1. MnFeCo3Ni3 (space group Cccm), +1% biaxial strain in the (001) plane: r²SCAN a-axis length 6.959 Å, cell length b 7.297 Å, lattice constant c 7.076 Å, crystallographic density D<sub>x</sub> 8.571 g/cc, mean nearest-neighbor separation 2.480 Å, shortest bond length from Fe to its first coordination sphere 2.477 Å
2. brookite TiO2 (space group Pbca): r²SCAN first-shell O bond distance (max.) 2.054 Å
3. FeSi-type chromium monogermanide, -0.75% strain applied along the [111] axis: PBEsol+DMFT theoretical bandgap energy 0.00 eV
4. Po3Bi2 (space group R-3m): PET-MAD-S 1.6+D3(BJ) (machine-learned potential) (remark: without LO-TO splitting) ω<sub>max</sub>(Γ) 110 cm⁻¹
5. monoclinic InAl<sub>4</sub>BAs<sub>6</sub> (space group Cm, no. 8): r²SCAN strong-absorption edge at α = 10 × 10⁴ cm⁻¹ 2.552 eV, reflectance at 589 nm 31.49 %, refractive index at 589 nm 3.549, extinction coefficient k at 589 nm 0.164, refractive index at 193 nm 1.373, extinction coefficient k at 193 nm 2.761
6. orthorhombic TaTi<sub>2</sub> (space group Cmmm, no. 65): SevenNet-l3i5 (machine-learned potential) (remark: doubtful: it relaxed to a cell whose proportions differ from the given one's by over 8%) average volume per atom 17.5 Å3/atom
7. tetragonal VZnGa<sub>2</sub> (space group I-4m2, no. 119), +2.4% strain applied along the [001] axis: HSE theoretical bandgap energy 0.00 eV
8. trigonal Zr<sub>6</sub>Ge<sub>2</sub>N (space group P-31m, no. 162), ε<sub>biax</sub> = -1% in the (11-20) plane: r²SCAN average volume per atom 20.3 Å3/atom
9. rock-salt plutonium antimonide: HSE density of states within about 0.2 eV of the Fermi energy 1.391 states/eV per atom, spin polarisation near the Fermi level 88.39 %, maximum site-projected spin moment 5.007 μ_B [expt.: ordered moment = 0.75 μB (for Pu, at a low temperature, by neutron diffraction, on a single crystal)]
10. LiMgPt3Si (space group R3m): HSE theoretical bandgap energy 0.00 eV
11. tetragonal Ta<sub>2</sub>Co (space group I4/mcm, no. 140), ε<sub>biax</sub> = -2% in the (110) plane: GGA-PBEsol theoretical bandgap energy 0.00 eV [expt.: unstrained Ta2Co (C16, I4/mcm): band gap = 0 eV (a metal, no gap)]
12. B1 thallium monochloride, +2% (110) biaxial strain, out-of-plane dimension fixed: GW (G₀W₀@r2SCAN) theoretical direct band gap 3.948 eV [expt.: unstrained TlCl (Pm-3m): smallest direct gap = 3.42 eV]
13. tetragonal Mg<sub>4</sub>GaIn<sub>5</sub> (space group P4/mmm, no. 123): r²SCAN ΔH<sub>f</sub> -0.09 eV/atom
14. orthorhombic Cr<sub>5</sub>Co (space group Cmmm, no. 65): GGA-PBEsol (remark: not the ground state) net spin moment 0.37 μ_B/atom
15. C4H8N3O4As (space group P1): TASK (remark: doubtful) CBM effective mass 6.38 m₀
16. tetragonal CaHfN<sub>2</sub> (space group I4<sub>1</sub>/amd, no. 141): GGA-PBEsol B<sub>0</sub> 181 GPa
17. tetragonal BaCaSn<sub>2</sub>O<sub>6</sub> (space group P4/mmm, no. 123): rigid-ion Morse (force field) average volume per atom 13.5 Å3/atom
18. post-perovskite magnesium metagermanate, ε<sub>biax</sub> = +0.5% in the (001) plane: MN15 theoretical direct band gap 7.027 eV [expt.: unstrained MgGeO3 (Pbca): optical gap = 5.68 eV (polycrystal, 295 K, diffuse reflectance)]
19. InF3 (space group Pm-3m): TASK theoretical bandgap energy 6.46 eV [expt.: InF3 (R-3c): band gap = 8.2 eV]
20. rhombohedral V<sub>2</sub>TiTa<sub>2</sub>C<sub>5</sub> (space group R3m, no. 160): r²SCAN average volume per atom 10.1 Å3/atom
21. rhombohedral Ba<sub>3</sub>Sc<sub>4</sub>O<sub>9</sub> (space group R-3, no. 148): MACE-MPA-0 (machine-learned potential) VRH shear modulus G 62.26 GPa, E<sub>Hill</sub> 159.3 GPa, polycrystalline Poisson's ratio ν (Hill average) 0.279, longitudinal sound velocity v<sub>l</sub> (polycrystalline) 6.285 km/s, shear sound speed (polycrystalline) 3.480 km/s, Debye temperature Θ<sub>D</sub> from the average sound velocity 469.5 K
22. tetragonal Mn<sub>7</sub>Cr (space group I4/mmm, no. 139): MACE-MPA-0 (machine-learned potential) B<sub>0</sub> 87 GPa
23. monoclinic HfPdNi<sub>2</sub>Si<sub>4</sub> (space group Pm, no. 6), +1.2% strain applied along the [001] axis: GGA-PBEsol a-axis length 5.284 Å, cell length b 3.649 Å, lattice constant c 5.772 Å, crystallographic density D<sub>x</sub> 7.863 g/cc, mean nearest-neighbor separation 2.356 Å, shortest bond length from Pd to its first coordination sphere 2.472 Å
24. tetragonal MnNi<sub>3</sub>Cu<sub>3</sub> (space group I4mm, no. 107): PBEsol+DMFT maximum long-time d-shell magnetic moment in the paramagnetic phase 3.106 μ_B, largest instantaneous d-shell moment m<sub>inst</sub> 3.359 μ_B